Computed values

2H-S2Ta [P6_3/mmc], [1-100] axis strained uniaxially by -1.5% / rVV10 / mean atomic volume: 19.7 Å³ per atom; vs measured: unstrained S2Ta (P63/mmc): volume = 19.18 Å³/atom (diffraction)
Cu2MnGeS4 [I-4] / HSE / mean atomic volume: 19.5 Å³ per atom
Ge2RhSiSr [I4mm] / GGA-PBEsol / mean atomic volume: 19.0 Å³ per atom
C3Si2Ti [I-4m2], [001] axis strained uniaxially by +0.75% / LDA / mean atomic volume: 11.0 Å³ per atom
Cl6Cs2GeZn [Fm-3m] / LDA / mean atomic volume: 25.2 Å³ per atom
S4Te2Zr3 [P3m1] / LDA / mean atomic volume: 23.4 Å³ per atom
FeGe2MnY [I-4m2] / GGA-PBEsol / mean atomic volume: 15.8 Å³ per atom
FeGe2 [I4/mcm], +2.4% biaxial strain in the (110) plane / GGA-PBEsol / mean atomic volume: 14.2 Å³ per atom